Simulation summary

## HfZr3N4 [Pm-3m]
LAK results
N(E) within ~0.4 eV of E_F: 0.317 states/eV per atom

## BN [P-6m2], sheet, 5 layers
rSCAN results
computed minimum vertical band gap: 5.043 eV
observed: BN (hexagonal (layered), P63/mmc): smallest direct gap 6.42 eV (film, 300 K, photocurrent excitation spectroscopy)

## MoSSe [C2/m], 2D sheet, thickness of 2 layers
PBE+D3(BJ) results
computed minimum vertical band gap: 1.450 eV

## Ga8TeSe7 [P3m1], neutral Se-site vacancy (site 1 of 7), 48-site supercell
PBE+D3(BJ) results
computed energy separation between the highest filled and lowest empty states: 0.132 eV